How well do first-principles methods describe C36 Laves phase TiCr2?

Volume
- calculated, r2SCAN: 13.24 Å³/atom
- expt.: 14.05 Å³/atom (diffraction)